Formula  Symmetry  Case  Method  Remark  Result  experiment
Mn4CoGa  Imm2  -  r2SCAN  the magnetic order is undecided  net spin moment 0.8 μB/atom  -
RbBi2IF6  C2  -  DD-r²SCANH with spin-orbit coupling  -  energy by which the lowest direct gap exceeds the band gap with the DD-r2SCANH functional 0.52 eV  -
CuFe2O2F4  P4_2/mnm  -  r2SCAN  -  volume 11 Å³ per atom  -
Cs2LiBiF6  Fm-3m  non-spin-polarized  r²SCAN+rVV10  -  volume 17 Å³ per atom  -
Chevrel-phase GdMo6S8  -  -  r2SCAN  -  mass per unit volume 5.98 g/cm3; energy above the convex hull of competing phases -39 meV per atom; E_coh 5.16 eV atom⁻¹; density of states at the Fermi energy 0.39 per eV per atom  -
Bi2O2(SeO3)  Cc  -  r²SCAN+rVV10  -  volume 14 Å³ per atom  Bi2O2(SeO3) (Aem2): volume = 15.91 Å³/atom (293 K, diffraction)
TlCuZrS3  Cmcm  -  HSE06  -  net spin moment 0.0 μB/atom  -
YHg  Pm-3m  -  r2SCAN  -  volume 25 Å³ per atom  volume = 24.92 Å³/atom (diffraction)
Ba4SrCdBi4  I222  -  PBEsol  -  volume 41 Å³ per atom  -
CsWOF5  Cm  -  r²SCAN+rVV10  -  volume 18 Å³ per atom  -
AgMnO3  R-3  -  r2SCAN  -  mass per unit volume 6.28 g/cm3; energy above the convex hull of competing phases 42 meV per atom; E_coh 4.15 eV atom⁻¹; density of states at the Fermi energy 0.38 per eV per atom  -
CdSi4P4Te  P2_1/m  -  r²SCAN+rVV10  -  incompressibility 32 GPa  -